Crystal & Symmetry & System & Theory & Remark & Result & experiment \\
\hline
karrooite (MgTi2O5) & Cmcm & (001) surface, 5.0 Å film & PBEsol+U & doubtful: it includes the strain energy of another functional's geometry & surface energy 1.60 J/m2 & - \\
Cd₂SnGeO₆ & No. 146 & V_Ge⁰ defect, 40-atom cell & DFT (r2SCAN) & - & mean outward shift of the defect site's first shell of neighbours 0.121 Å; largest shift of a host atom 0.612 Å & - \\
BaPb3 & R-3m & (0001) surface, 22.9 Å film & DFT (r2SCAN) & - & work function 3.12 eV & - \\
sphalerite-type cadmium(II) selenide & - & Cu_Cd defect, 1 in 16 & DFT (PBEsol) & - & lattice constant a 6.047 Å; mean distance from the doped site to its 4 nearest neighbours 2.400 Å; change in volume per atom -2.326 % & - \\
Nb₃Mo₄ & No. 12 & (110) surface, 9.2 Å film & DFT (PBEsol) & - & density of states within about 0.2 eV of the Fermi level 1.030 states/eV per atom & - \\
GaAl₂Sb₃ & No. 156 & Si_Ga defect (site 1 of 2), 1 in 6 & DFT (r2SCAN) & doubtful & net spin moment of the cell 0.381 μB; largest spin moment on one atom 0.048 μB & - \\
Ba₆SnSiO₁₀ & No. 121 & - & DFT (r2SCAN) & doubtful: the cell and its end members may not have kept one structure & energy of mixing from Ba3SiO5 and Ba3SnO5 in the I4/mcm structure 19.71 meV/atom & - \\
In₃Ga₃SbAs₅ & No. 8 & - & DFT (PBEsol) & - & volume 26.4 Å³/atom & - \\
Hf3ZrS5Se3 & Pm & sheet, 1 layer & HSE06@PBE & - & calculated smallest direct gap 1.738 eV & - \\
β-disilver telluride & - & - & DFT (PBE) & - & formation energy -0.06 eV/atom & formation enthalpy -37.3 kJ/mol, or -0.129 eV per atom \\
BaSrF₂I₂ & - & two-dimensional structure & DFT (PBE) & doubtful: the cell and its end members may not have kept one structure & energy of mixing from SrFI and BaFI as such sheets 9.599 meV/atom & - \\
In3Ga2Sb5 & C2 & - & DFT (PBEsol) & - & shortest distance between two atoms 2.652 Å & - \\
rock-salt burnt lime & No. 225 & (001) surface, 7.2 Å film & DFT (r2SCAN) & - & electron affinity 0.89 eV & CaO (Fm-3m): electron affinity 0.8 eV (approximate) \\
NbWGeSi₃ & No. 38 & (010) surface, 9.2 Å film & DFT (PBEsol) & - & density of states within about 0.2 eV of the Fermi level 0.580 states/eV per atom & - \\
CdI2-type platinum(IV) selenide & - & P_Se defect, 1 in 18 & PBE+D3(BJ) & - & substitution energy 0.23 eV & - \\
Hf₃ZrO₈ & No. 38 & Zr_Hf⁰ defect (site 2 of 2), 24-atom cell, from the pure elements & MACE-MPA-0+D3(BJ) (machine-learned potential) & - & formation energy 0.64 eV & - \\
SiGe & P-6m2 & (11-20) surface, 7.8 Å film, hydrogen-capped & PET-MAD-S 1.6 (machine-learned potential) & - & surface energy relative to the bulk and H2 molecules 0.336 J/m² & - \\
K₂BiNbO₆ & No. 225 & Mo_Bi defect, 1 in 4 & DFT (r2SCAN) & - & substitution energy -5.71 eV & - \\
Li₄MgHg₂Ge & No. 160 & Li_Hg⁰ defect (14-fold site), 32-atom cell & DFT (PBE) & - & density of states within about 0.4 eV of the Fermi level 0.261 states/eV per atom & - \\
InGaN₂ & No. 156 & (11-20) surface, 10.1 Å film & revPBE+D3(BJ) & - & ionization potential 5.21 eV & - \\
rubidium hexaiodostannate(IV) & No. 225 & - & DFT (LDA) & - & volume 38.0 Å³/atom & volume 43.36 Å³/atom (diffraction) \\
AgIn & P-6m2 & Au substituting for Ag, 1 in 18 & DFT (PBE) & - & density of states within about 0.4 eV of the Fermi level 0.340 states/eV per atom & - \\
SnGeN2 & Ima2 & (010) surface, 11.5 Å film & DFT (PBEsol) & - & surface energy 1.20 J/m2 & - \\
Y4InCu3 & Im-3m & - & DFT (PBEsol) & - & transverse speed of sound in a polycrystal 2.455 km/s; elastic Debye temperature 291.4 K & - \\